First-principles data

According to optB88-vdW, tetragonal Ta3W3N4 (space group P4mm, No. 99) (+1.5% uniaxial strain parallel to [001]) has a V/N of 12 Å3/atom. According to PET-MAD-S 1.6 (machine-learned potential), trigonal InGaP2 (space group P3m1, No. 156) ((0001)-plane biaxial strain: -1.2%) has a V/N of 23 Å3/atom. At the MACE-MPA-0 (machine-learned potential) level, tetragonal MoPd2NiGe2 (space group P-4m2, No. 115) ((100)-plane biaxial strain: -2.4%) shows a V/N of 15 Å3/atom. At the PBEsol level, InGaSb2 (space group Cm) (-1.2% biaxial strain in the (100) plane) shows a V/N of 31 Å3/atom. At the PBE level, orthorhombic TiVGa5 (space group Pmc2_1, No. 26) ((010)-plane biaxial strain: +1%) shows a V/N of 16 Å3/atom. According to PET-OMat-S (machine-learned potential), KLaTi2O6 (space group P4/mmm) has a V/N of 12 Å3/atom. According to MACE-MPA-0 (machine-learned potential), L10 NiFe (space group P4/mmm) (at 3 GPa) has a V/N of 11 Å3/atom. As measured, NiFe (P4/mmm) at ambient pressure has a volume of 11.49 Å³/atom (diffraction). At the MACE-MPA-0 (machine-learned potential) level, monoclinic Ni3Sn2Sb2 (space group C2/m, No. 12) (-3% uniaxial strain parallel to [001]) shows a V/N of 18 Å3/atom. At the PBE level, PtTe2 (space group P-3m1) (-1.5% biaxial strain in the (10-10) plane) shows a V/N of 25 Å3/atom. Measurements on unstrained PtTe2 (P-3m1) find a volume of 24.43 Å³/atom (diffraction). According to r2SCAN, orthorhombic In6Ga2Te7S (space group Amm2, No. 38) (pressure: 3 GPa) has a V/N of 28 Å3/atom. According to WC, hexagonal MoAl5 (space group P6_322, No. 182) has a V/N of 15 Å3/atom. In experiments on MoAl5 (P6322), the volume is 15.43 Å³/atom (diffraction). According to PBE+U, SnSi2GeO8 (space group P-4m2) has a V/N of 21 Å3/atom. At the rVV10 level, orthorhombic SbBN2 (space group Pmma, No. 51) shows a V/N of 14 Å3/atom. At the PBE level, cubic Hf3Ag (space group Pm-3m, No. 221) shows a V/N of 21 Å3/atom. At the MACE-MPA-0 (machine-learned potential) level, GaSb (space group R-3m) shows a V/N of 30 Å3/atom. At the PET-OMat-S (machine-learned potential) level, Pt6TiSi2 (space group P-6) (at 9 GPa) shows a V/N of 15 Å3/atom. At the GFN1-xTB (tight binding) level, orthorhombic SnSi2N4 (space group Imma, No. 74) shows a V/N of 10 Å3/atom. At the CHGNet 0.3.0 (machine-learned potential) level, monoclinic TaNbN2 (space group C2/m, No. 12) shows a V/N of 11 Å3/atom. According to PBEsol, triclinic SnGe2SiO8 (space group P-1, No. 2) ((001)-plane biaxial strain: +2%) has a V/N of 10 Å3/atom. At the PET-OMat-S (machine-learned potential) level, HfTa2C3 (space group C2/m) shows a V/N of 12 Å3/atom. At the PBE level, ZnBi2O6 (space group Pmn21) (-1.2% uniaxial strain along [010]) shows a V/N of 14 Å3/atom. According to GFN1-xTB (tight binding), Ti (space group Fm-3m) (-1.5% biaxial strain in the (110) plane) has a V/N of 18 Å3/atom. When unstrained Ti (P63/mmc) is measured, the volume is 17.66 Å³/atom (diffraction). At the LDA level, 33R-SiC (-1% uniaxial strain parallel to [1-100]) shows a V/N of 10 Å3/atom. In experiments on unstrained SiC (P3m1), the volume is 10.33 Å³/atom (diffraction). According to PBEsol, monoclinic ZnCdCu4Si2Se8 (space group Pm, No. 6) has a V/N of 21 Å3/atom.